When undoped Al2O3 (α, R-3c) is measured, the band gap is 8.8 eV (direct). Within PBE0+D4, a neutral native oxygen interstitial (Oᵢ) in sapphire (aluminum oxide) (supercell size: 40 atoms) is found to have a computed widest gap near the Fermi level of 8.004 eV and a computed gap between filled and empty levels of 8.004 eV.

CoAg (R3̄m) was studied in PBEsol, where its density of states within about 0.2 eV of the Fermi level equals 1.091 states/eV per atom, its mean Fermi velocity equals 3.280 10⁵ m/s, its spin polarisation near the Fermi level equals -73.65 % and its largest spin moment on one atom equals 1.753 μB.

A sheet of WMo2S6 was studied in LDA, where its electron affinity equals 4.30 eV.

Within LDA, the (11-20) surface of HgMg3S2Se2 (P3m1) (6.2 Å film) is found to have an ionization potential of 5.91 eV.

In the lab, FeB (Pnma) shows a = 5.502, b = 2.948, c = 4.06 Å (300 K, diffraction, on the paper's own axes) and a density of 6.71 g/cm³ (X-ray density). β-iron monoboride (Pnma) was studied in PBE, where its lattice constant a equals 5.407 Å, its lattice constant b equals 2.942 Å, its lattice constant c equals 3.992 Å, its density equals 6.971 g/cm³, its mean distance to the nearest neighbour equals 1.962 Å and its shortest distance between two atoms equals 1.790 Å.

Within PBE+D3(BJ), the ordered In₀.₅Al₀.₅BSb₂(010) surface (Cm) (d_slab = 8.1 Å) is found to have an ionization potential of 4.65 eV.

Sc₂InN₃ (C2/m) was studied in MACE-MPA-0 (machine-learned potential), where its volume equals 11.9 Å³ per atom.

Within PBEsol, a neutral vacant nitrogen site (VN) (next to 1 Si) in zinc silicon nitride (R3m) (supercell size: 28 atoms) is found to have a computed widest gap near the Fermi level of 1.103 eV and a computed gap between filled and empty levels of 0.020 eV.

platinum was studied in PBEsol (remark: doubtful), where its density of states within about 0.4 eV of the Fermi level equals 1.479 states/eV per atom.

the RbAuI₃(100) surface (C2/m) (d_slab = 17.6 Å) was studied in PBEsol, where its ionization potential equals 4.89 eV.

Within HSE06+D3(BJ), AlNbO4 (Pbcn) is found to have a computed widest gap near the Fermi level of 4.236 eV and a computed gap between filled and empty levels of 4.236 eV.

A neutral native tantalum interstitial (Taᵢ) in beta-ditantalum nitride (supercell size: 27 atoms, chemical potential limit: N-rich) was studied in LDA (remark: doubtful: it includes the strain energy of another functional's geometry), where its defect formation energy equals 9.89 eV.